Volume: calculated and measured

Ba2InAlO5 (P63/mmc): calculated: hybrid DFT (HSE06) 16.28 Å³/atom; DFT (r2SCAN) 16.33 Å³/atom | lab: 15.78 Å³/atom (diffraction)
C2H10N2S4W (P212121): calculated: r2SCAN+rVV10 12.26 Å³/atom | lab: 12.54 Å³/atom (293 K, diffraction)
ε-ZrH2: calculated: DFT (PBEsol) 8.928 Å³/atom; PET-OMat-S (machine-learned potential) 9.153 Å³/atom; optB88-vdW 9.227 Å³/atom; DFT (r2SCAN) 9.154 Å³/atom; OFR2 8.998 Å³/atom; DFT (LDA) 8.774 Å³/atom; DFT (PBE) 9.193 Å³/atom; PW91 9.22 Å³/atom | lab: 9.13 Å³/atom (diffraction)
C3H6ON2 (I41/a): calculated: r2SCAN+rVV10 7.67 Å³/atom | lab: 7.97 Å³/atom (100 K, diffraction)